{"formula": "Ga2AlBAs4", "sg": "Cm, monoclinic", "xc": "MACE-MPA-0 (machine-learned potential)", "shear modulus (VRH average) [GPa]": 35.31, "VRH Young's modulus [GPa]": 91.18, "Hill-averaged Poisson ratio": 0.291, "empirically estimated Vickers hardness [GPa]": 5.332, "longitudinal acoustic velocity (polycrystalline average) [km s⁻¹]": 5.059, "polycrystalline shear wave velocity [km s⁻¹]": 2.746}
{"formula": "AlB3N2As2", "sg": "Pmm2, orthorhombic", "case": "pressure: 4 GPa", "xc": "GW (G₀W₀@PBE)", "computed lowest direct bandgap [eV]": 0.977}
{"formula": "Si3C2Ge", "sg": "Imm2, orthorhombic", "case": "-3% equibiaxial strain in (001)", "xc": "DFT-r2SCAN", "DOS within ~0.2 eV of E_F [states/eV per atom]": 0.125}
{"formula": "Sr2HfTiO6", "sg": "Amm2, orthorhombic", "case": "uniaxial [010] strain of -3%", "xc": "DFT-PBEsol", "CBM effective mass [m0]": 2.07}
{"formula": "monoclinic HfO2", "case": "pressure: 5 GPa", "xc": "DFT-PBE", "cell volume per atom [Å³/atom]": 11, "experimental value": "HfO2 (P21/c) at ambient pressure: volume 11.53 Å³/atom (diffraction)"}
{"formula": "Co2GeSi", "sg": "P21, monoclinic", "case": "uniaxial [001] strain of +1.2%", "xc": "DFT-PBEsol", "longest Si bond length in the first coordination shell [Å]": 2.818, "mean transverse normal strain [%]": -0.352}
{"formula": "Lu2HgS4", "sg": "Fd-3m", "xc": "DFT-PBE", "single-crystal elastic constant C44 [GPa]": 30.66, "Hill-averaged Poisson ratio": 0.336, "longitudinal acoustic velocity (polycrystalline average) [km s⁻¹]": 3.826, "polycrystalline shear wave velocity [km s⁻¹]": 1.901, "elastic-constant Debye temperature T_D [K]": 218.0}
{"formula": "Mn5NiO8", "sg": "P1, triclinic", "xc": "PBE+U", "net magnetic moment μ [μ_B/atom]": 0.6}
{"formula": "Sr2TiNbO6", "sg": "P4/mmm, tetragonal", "xc": "PW91", "DOS within ~0.2 eV of E_F [states/eV per atom]": 0.200}
{"formula": "Pb2BiNbO6", "sg": "Amm2, orthorhombic", "case": "-1% equibiaxial strain in (010)", "xc": "mBJ", "CBM effective mass [m0]": 0.77}
{"formula": "beta-NaFeO2-type LiInSe2", "case": "-2% equibiaxial strain in (010)", "xc": "WC", "CBM effective mass [m0]": 0.21}
{"formula": "MgCdSn2O6", "sg": "R3", "case": "+1% biaxial strain in the (0001) plane", "xc": "SevenNet-l3i5 (machine-learned potential)", "cell volume per atom [Å³/atom]": 13}
{"formula": "TaNbMo2Al12", "sg": "Pmmm, orthorhombic", "xc": "DFT-r2SCAN", "cell volume per atom [Å³/atom]": 15}
{"formula": "BaFe2S4", "sg": "I4/m", "case": "-1.5% uniaxial strain along [001]", "xc": "DFT (LDA)", "mean transverse normal strain [%]": 0.287}
{"formula": "rhombohedral Sb", "sg": "R-3m, rhombohedral", "case": "+2.25% equibiaxial strain in (11-20)", "xc": "r2SCAN+D4", "computed bandgap [eV]": 0.0, "experimental value": "unstrained Sb (amorphous): band gap 0.1 eV"}
{"formula": "B2 YMg", "sg": "Pm-3m", "xc": "optB86b-vdW", "DOS within ~0.2 eV of E_F [states/eV per atom]": 1.243, "⟨v_F⟩ [10⁵ m/s]": 2.925}
{"formula": "Fe6CoPt", "sg": "P4/mmm, tetragonal", "case": "+0.8% equibiaxial strain in (100)", "xc": "PET-OMat-S (machine-learned potential)", "cell volume per atom [Å³/atom]": 12}
{"formula": "GaBNP", "sg": "P3m1", "case": "at 15 GPa", "xc": "DFT-PBE", "remark": "without LO-TO splitting", "highest-frequency Γ mode without LO–TO splitting [1/cm]": 938}
{"formula": "Fe2PtNi5", "sg": "P4/mmm, tetragonal", "case": "uniaxial [001] strain of +0.5%", "xc": "PET-OMat-S (machine-learned potential)", "cell volume per atom [Å³/atom]": 12}
{"formula": "Hf3CoPd2Si3", "sg": "P21/m, monoclinic", "xc": "DFT-PBE", "computed lowest unoccupied minus highest occupied band energy on the Brillouin-zone sampling grid (can exceed the band gap, 0 if smaller than 0.1 eV) [eV]": 0.00}
{"formula": "InGaAlP3", "sg": "P3m1, trigonal", "xc": "DFT-r2SCAN", "lowest zone-center optical phonon frequency (negative if imaginary) [1/cm]": 63.20}
{"formula": "Cu2InAlO4", "sg": "P-3m1", "xc": "r2SCAN+rVV10", "remark": "doubtful", "harmonic mean of the directional hole effective masses [m0]": 3.372}
{"formula": "Ti4CN3", "sg": "Pm-3m, cubic", "xc": "DFT-r2SCAN", "remark": "without LO-TO splitting", "highest-frequency Γ mode without LO–TO splitting [1/cm]": 618}
{"formula": "Cd6S3Se2Te", "sg": "P4/mmm, tetragonal", "xc": "PET-MAD-S 1.6 (machine-learned potential)", "cell volume per atom [Å³/atom]": 23}
{"formula": "InGaAl2O6", "sg": "R3, rhombohedral", "xc": "DFT-PBE", "CBM effective mass [m0]": 0.28}
{"formula": "tetragonal Ruddlesden-Popper Sr3Hf2O7", "xc": "DFT-PBEsol", "CBM effective mass [m0]": 0.50}
{"formula": "IrPd", "sg": "P-3m1, trigonal", "case": "lattice parameters set to NiPd values", "xc": "DFT (LDA)", "computed bandgap [eV]": 0.0}
{"formula": "CaHfAl5Sb5", "sg": "Cm, monoclinic", "xc": "DFT-PBE", "remark": "doubtful: it includes the strain energy of another functional's geometry", "heat of formation [eV per atom]": -0.1}
{"formula": "Se", "sg": "C2/m", "xc": "PBE+D4", "computed bandgap [eV]": 0.0, "experimental value": "Se (hexagonal selenium, P3121): band gap 1.8 eV (quoted experimental value)"}
{"formula": "CoNiZn2O4", "sg": "C2/m, monoclinic", "xc": "DFT-r2SCAN", "net magnetic moment μ [μ_B/atom]": 0.0}
{"formula": "In3AlP2As2", "sg": "Pmm2", "case": "+1.5% biaxial strain in the (001) plane", "xc": "DFT-PBE", "computed lowest direct bandgap [eV]": 0.337}
{"formula": "Rb2PtC2", "sg": "P-3m1, trigonal", "xc": "PW91", "CBM effective mass [m0]": 0.31}